Calculated properties

Calculations on LiYTe2 (P-3m1) with HSE yield a computed least direct gap of 2.47 eV.
With r2SCAN+U, we obtain for manganese sulfate (MnSO4) (Pmn21) a computed least direct gap of 4.82 eV.
Calculations on TlY3F10 (thallium yttrium fluoride) (Fm-3m) with r2SCANh yield a computed least direct gap of 7.26 eV, a computed band gap with spin-orbit coupling of 6.75 eV, a density of 5.65 g/cm³ and an energy above competing phases of -14 meV/atom.
Calculations on LiMo3Se3 (P-3) with r2SCANh yield a computed least direct gap of 0.66 eV and a density of 5.96 g/cm³.
Calculations on Be4BP (I41/amd) with HSE yield a computed least direct gap of 0.13 eV.
With HSE, we obtain for Te2O3F2 (P-1) a computed least direct gap of 4.81 eV.
Calculations on PbIF (P4/nmm) with vdW-DF-cx yield a computed least direct gap of 1.73 eV.
With HSE, we obtain for CsAsF6 (R-3m) a computed least direct gap of 8.24 eV.
With HSE, we obtain for magnesium hydride (MgH2) (P63/mmc) a computed least direct gap of 4.46 eV.
Calculations on Cr2V3Se6 (chromium vanadium selenide) (R3) with HSE yield a computed least direct gap of 0.64 eV.
With r2SCAN+U, we obtain for AgNiF3 (Cmcm) a computed least direct gap of 2.50 eV.
When BiFeO3 (R3c) is measured, the density is 8.31 g/cm³ (polycrystal, pycnometer). Calculations on bismuth ferrite (BiFeO3) (Pcca) with HSE yield a computed least direct gap of 3.42 eV and a density of 7.20 g/cm³.
Calculations on Cs2Li2HfTe4 (cesium lithium hafnium telluride) (C222) with HSE yield a computed least direct gap of 2.73 eV.
With HSE, we obtain for chabazite-type aluminum phosphate a computed least direct gap of 7.51 eV.
With r2SCAN+rVV10, we obtain for Th(PO4)I (Cmcm) a computed least direct gap of 2.17 eV.
Experiment gives La2Be2O5 (C2/c) a density of 6.061 g/cm³ (monoclinic, single crystal). With HSE, we obtain for lanthanum beryllate (La2Be2O5) (C2/c) a computed least direct gap of 5.78 eV and a density of 6.11 g/cm³.
With HSE, we obtain for Tl3AgSe2 (thallium silver selenide) (P21/m) a computed least direct gap of 0.74 eV.
With HSE, we obtain for Li3Y3Sb4 (lithium yttrium antimonide) (I-43d) a computed least direct gap of 0.71 eV.
In experiments on InO(OH) (Pmn21), the optical gap is 3.7 eV (at an unstated temperature, by diffuse reflectance, on a powder). Calculations on InO(OH) (Pmn21) with HSE yield a computed least direct gap of 3.44 eV.
With r2SCAN+rVV10, we obtain for Li4PrZnSb3 (lithium praseodymium zinc antimonide) (R3m) (remark: 4f levels left out) a computed least direct gap of 0.45 eV.
With HSE, we obtain for gallium vanadate (GaVO4) (Fd-3m) a computed least direct gap of 4.83 eV.
With HSE, we obtain for Rb2NaTlF6 (Fm-3m) a computed least direct gap of 5.73 eV.
Calculations on AlLa2O3N (Cmcm) with HSE yield a computed least direct gap of 1.99 eV.
With HSE, we obtain for Sr3B4O6F6 (C2) a computed least direct gap of 8.49 eV, a density of 4.06 g/cm³ and an energy above competing phases of 34 meV/atom.